Computed values

crystal & symmetry & experiment & functional & volume [Å³ per atom] \\
\hline
In3AlP4 & Pmm2 & - & PBE & 24.9 \\
MgZnSe2 & P3m1 & - & SevenNet-l3i5 (machine-learned potential) & 25.4 \\
Na2CrO4 & Cmcm & volume 13.84 Å³/atom (diffraction) & PET-OMAD-S (machine-learned potential) & 13.8 \\
Al3GaSb4 & P-43m & - & PET-OMAD-S (machine-learned potential) & 29.0 \\
WCrSi4 & C2/m & - & r²SCAN & 12.6 \\
MnFeSe2 & P-3m1 & - & PET-OMat-S (machine-learned potential) & 16.2 \\
Cs2BrI & P4/mmm & - & revPBE & 51.5 \\
Na2CoSnO4 & C2/m & - & CHGNet 0.3.0 (machine-learned potential) & 11.8 \\
Y2CaSe4 & Fd-3m & - & PET-MAD-S 1.6 (machine-learned potential) & 30.8 \\
Bi2SSe2 & R-3m & - & r2SCAN+rVV10 & 28.0 \\
monoclinic MgWO4 & - & volume 11.00 Å³/atom (diffraction) & r²SCAN & 10.9 \\
Sr2Ca2AsPBr2 & I4/mmm & - & PBEsol & 27.9 \\
rock salt PbTe & - & volume 33.61 Å³/atom (298 K, diffraction) & PBEsol & 33.9 \\
Ta4Nb4CP7 & Imm2 & - & PBEsol & 15.1 \\
rock salt LiCl & Fm-3m & volume 17.00 Å³/atom (diffraction) & LDA & 15.3 \\
Ta5W3 & Im-3m & - & PBE & 17.4 \\